Computed values

BaPtSi₃ [I4mm]; DFT (PBE); density of states within about 0.4 eV of the Fermi energy 0.314 states/eV per atom
In₃As₂Sb (112̄0) [P3m1], 8.8 Å film; DFT (PBEsol); electron affinity χ 4.03 eV
ordered Si₀.₅Ge₂.₅N₄ [Cc], oxygen substitutional on nitrogen (site 6 of 8), 1 in 16; DFT (PBEsol); unit cell dimension a 8.220 Å; cell length b 14.10 Å; length of lattice vector c 5.954 Å; average bond length at the dopant site (3 nearest neighbors) 1.919 Å; change in average atomic volume 1.917 %
ordered Sn₀.₂₅Ge₀.₇₅Se₀.₅Te₀.₅ [P1], neutral tellurium vacancy defect (next to 5 Ge and 1 Sn), 32-atom cell, from the pure elements; SevenNet-0 (machine-learned potential) (remark: doubtful); ΔEf 1.55 eV
ordered W₀.₅Mo₀.₅Se₂ [Pmma]; DFT (LDA); calculated minimum direct band gap 1.017 eV; vs experimental value: W0.5Mo0.5Se2 (alloy, P63/mmc): smallest direct gap 1.56 eV (optical absorption at room temperature)
ordered PtGe₀.₂₅Si₀.₇₅ [Pm], indium substitutional on silicon (site 3 of 3), 16.7% In; DFT (PBE); density of states within about 0.4 eV of the Fermi energy 0.253 states/eV per atom
alpha-copper gallium oxide (112̄0), 8.9 Å film; optB88-vdW (remark: doubtful: it includes the strain energy of another functional's geometry); γ_surf 1.20 J m⁻²
ordered CuIn₀.₅Ga₀.₅O₂ [C2/m], neutral gallium vacancy defect, 32-atom cell, from the pure elements; DFT (PBEsol); ΔEf 5.70 eV
NaPt₃B [P6/mmm], neutral sodium vacancy defect (14-fold site), 30-atom cell, from the pure elements; DFT (PBEsol); ΔEf 1.62 eV
NbWS₂Se₂ [Pm], sheet, 2 layers; r2SCAN+rVV10; cleaving energy 0.41 J m⁻²
chalcopyrite silver indium selenide; r2SCAN+rVV10; C44 16.34 GPa; Poisson's ratio (Voigt–Reuss–Hill average) 0.396; aggregate compressional wave velocity VP 3.510 km/s; shear sound speed (polycrystalline) 1.459 km/s; Debye temperature (elastic) 162.6 K; vs experimental value: longitudinal speed of sound 3.296 km/s (tetragonal chalcopyrite, ceramic, ultrasonic resonance interference), transverse speed of sound 1.515 km/s (tetragonal chalcopyrite, ceramic, ultrasonic resonance interference), Debye temperature 138 K (chalcopyrite, single crystal)
spinel tin nitride, neutral nitrogen vacancy defect, 28-atom cell, Sn-rich; DFT (r2SCAN); ΔEf 1.94 eV
ordered LiTa₀.₅Nb₀.₅O₃ [Amm2]; MACE-MPA-0 (machine-learned potential); volume 14.7 Å³/atom
L11 NiCu (101̄0) [R3̄m], 5.0 Å film; DFT (PBEsol); γ_surf 2.31 J m⁻²
In3GaS4, sheet; DFT (PBE); formation enthalpy -0.56 eV/atom
Hf2TiNb3N6 [P3m1], neutral N vacancy (site 5 of 6), 48-atom cell, from the pure elements; DFT (r2SCAN) (remark: doubtful); ΔEf 3.40 eV
TiNb₂N₃ [P2₁/m]; r2SCAN+D3(BJ); density of states within about 0.4 eV of the Fermi energy 0.369 states/eV per atom
silver (0001) [R3̄m], 14.0 Å film; PBE+D3; density of states within about 0.2 eV of the Fermi energy 0.297 states/eV per atom
RuSe2 [Pnnm], (100) surface, 9.8 Å film; DFT (PBE); γ_surf 1.45 J m⁻²
SrRuO3 [I4/mcm]; rVV10; density of states within about 0.4 eV of the Fermi energy 0.477 states/eV per atom; spin polarization P close to the Fermi level -28.73 %; highest spin moment of any atom 1.285 μB; vs experimental value: SrRuO3 (Pnma): ordered moment 1.4 μB (for Ru, neutron powder diffraction)
layered hexagonal aluminum nitride (0001), 14.6 Å film; DFT (PBE); γ_surf 0.76 J m⁻²
TaAl (112̄0) [P6̄m2], 8.8 Å film; DFT (PBE); density of states within about 0.2 eV of the Fermi energy 0.741 states/eV per atom
In₂AlP₂As [P3m1], tellurium substitutional on arsenic, 1 in 4; DFT (PBEsol) (remark: doubtful); substitutional energy 0.72 eV
ordered BeTe₀.₅Se₀.₅ [P4̄m2]; DFT (PBEsol); ρ 4.793 g cm⁻³; ⟨dNN⟩ 2.298 Å; average distance from Te to its 4 nearest neighbors 2.396 Å; average distance from Se to its 4 nearest neighbors 2.266 Å